DFT results

| Formula | Space group | Case | Functional | Remark | Highest-frequency Γ mode without LO–TO splitting [cm⁻¹] | observed |
|---|---|---|---|---|---|---|
| Sc6TaVO2 | Fm-3m | - | r2SCAN | without LO-TO splitting | 394 | - |
| KRb2CsH4 | P4/mmm, No. 123 | (001)-plane biaxial strain: -4.5%, cell clamped out of plane | PBEsol | without LO-TO splitting | 753 | - |
| Al4NPAs2 | P-42m, No. 111 | (001)-plane biaxial strain: +2%, cell clamped out of plane | r2SCAN | without LO-TO splitting | 469 | - |
| MgSbO2F | P2_1/m, No. 11 | +2% strain along the [001] axis, no transverse cell relaxation | r2SCAN+rVV10 | without LO-TO splitting | 677 | - |
| PbCa4TeSe4 | I4/m, No. 87 | - | PBEsol | without LO-TO splitting | 200 | - |
| SnZrBa2O6 | Fm-3m, No. 225 | - | PBEsol | without LO-TO splitting | 771 | - |
| BiMgKBr6 | P312, No. 149 | - | AM05 | without LO-TO splitting | 257 | - |
| alpha-germanium monoselenide | Pnma, No. 62 | uniaxial [010] strain of +0.5% | rVV10 | without LO-TO splitting | 208 | unstrained GeSe (gamma, hexagonal layered, P63mc): highest zone-centre phonon 269 cm⁻¹ (Raman spectroscopy) |
| Sr2OIBr | Ima2, No. 46 | (100) biaxial strain, ε = -1.5% | r2SCAN | without LO-TO splitting | 464 | - |
| Cd2KCsP2 | P-3m1, No. 164 | - | r2SCAN | without LO-TO splitting | 270 | - |
| Pt3V2 | I4/mmm, No. 139 | - | HSE06 | without LO-TO splitting | 313 | - |
| Zr2VN3 | Immm | - | PBEsol | without LO-TO splitting | 570 | - |
| ordered Sr1.5Ca0.5Ga | P4/mmm, No. 123 | - | SevenNet-0 (machine-learned potential) | without LO-TO splitting | 110 | - |
| ordered Sn0.125Ge0.125Si0.75 | P3m1, No. 156 | - | HSE06 | without LO-TO splitting | 497 | - |
| TaLuN2 | P6_3/mmc, No. 194 | - | r2SCAN | without LO-TO splitting | 678 | - |
| Cu6RhPt | P4/mmm, No. 123 | - | PBEsol | without LO-TO splitting | 252 | - |
| ZnBe3S2Se2 | R3m, No. 160 | (0001)-plane biaxial strain: -4.5%, cell clamped out of plane | r2SCAN | without LO-TO splitting | 661 | - |
| GaInB2N4 | I-42m, No. 121 | - | PET-OMat-S (machine-learned potential) | without LO-TO splitting | 894 | - |
| PdTeO3 | P21/m | +1% biaxial strain in the (001) plane, other dimensions held | r2SCAN+rVV10 | without LO-TO splitting | 706 | - |
| Al4Co | R-3m, No. 166 | - | PET-OMat-S (machine-learned potential) | without LO-TO splitting | 354 | - |
| Ag2PbSiTe4 | I-42m | - | r2SCAN | without LO-TO splitting | 331 | - |
| Zn4ScY | C2/m, No. 12 | at the lattice parameters of YScAg4 | r2SCAN | without LO-TO splitting | 209 | - |
| NbRbSe3 | Cmc2_1, No. 36 | (001) biaxial strain, ε = +2% | SevenNet-l3i5 (machine-learned potential) | without LO-TO splitting | 296 | - |
| Sr4Te3 | R-3m | +2% uniaxial strain along [11-20] | PET-MAD-S 1.6 (machine-learned potential) | without LO-TO splitting | 163 | - |
| CsKNaSb | P-3m1 | -4.5% uniaxial strain along [11-20], other dimensions held | r2SCAN | without LO-TO splitting | 169 | - |
| NaLa2TaO6 | P21/c | -1.6% biaxial strain in the (010) plane | PBEsol | without LO-TO splitting | 731 | - |
| AuRhPt2Ba2B4 | C222, No. 21 | - | r2SCAN | without LO-TO splitting | 577 | - |
| HgCd2Se3 | Cc, No. 9 | (001) biaxial strain, ε = +0.75% | PBEsol | without LO-TO splitting | 186 | - |
| Be2BaN2 | I4/mcm, No. 140 | - | PET-OMAD-S (machine-learned potential) | without LO-TO splitting | 1004 | - |
| BaSrSeSO8 | P3m1 | +1% biaxial strain in the (10-10) plane | r2SCAN | without LO-TO splitting | 1157 | - |
| Ba2SrAs2 | P-3m1 | -1.5% biaxial strain in the (0001) plane | r2SCAN | without LO-TO splitting | 150 | - |
| ordered AlP0.25As0.75 | Amm2, No. 38 | - | PBEsol | without LO-TO splitting | 400 | - |